formula & symmetry & system & theory & remark & result & observed \\
\hline
PbSnO3 (lead metastannate) & No. 99 & - & TPSS & - & theoretical energy band gap 1.4 eV & PbSnO3 (Fd-3m): band gap = 2.8 eV (powder, UV-vis diffuse reflectance) \\
uranium copper antimonide (UCuSb2) & No. 129 & (100) surface, 4.3 Å slab & DFT-PBEsol & - & D(E) averaged from about 0.2 eV below to about 0.2 eV above E_F 2.173 states/eV per atom; spin polarization P close to the Fermi level 67.35 %; maximum local spin moment 1.917 μB & - \\
PdSbF6 & Fm-3m & (001) surface, 8.3 Å film & HISS & - & E_vac − E_F 6.4 eV & - \\
AuCoO2 & P63/mmc & Pb substituting for Co, 12.5% Pb & DFT-HSE06 & doubtful: the cell isn't fully relaxed & theoretical max. energy gap near E_F 1.109 eV; theoretical occupied-unoccupied gap 0.000 eV & - \\
cesium thallium antimonide (Cs2TlSb) & No. 11 & (010) surface, 4.7 Å slab & rSCAN & - & theoretical energy band gap 1.3 eV & - \\
B2 CoAl & Pm-3m & Pb substituting for Co, 1 in 16 & TM & doubtful & D(E) averaged from about 0.4 eV below to about 0.4 eV above E_F 0.469 states/eV per atom; spin polarization P close to the Fermi level 12.38 %; net magnetic moment of the simulation cell (spin only) 3.006 μB; maximum local spin moment 0.619 μB & - \\
Mg5Sn2 & Ibam & (110) surface, 13.1 Å film & r2SCAN+rVV10 & doubtful: it includes the strain energy of another functional's geometry & specific surface energy 0.6 J m-2 & - \\
intermetallic TaCoAl2 & No. 123 & - & DFT-HSE06 & doubtful: it includes the strain energy of another functional's geometry & formation energy -0.4 eV/atom & - \\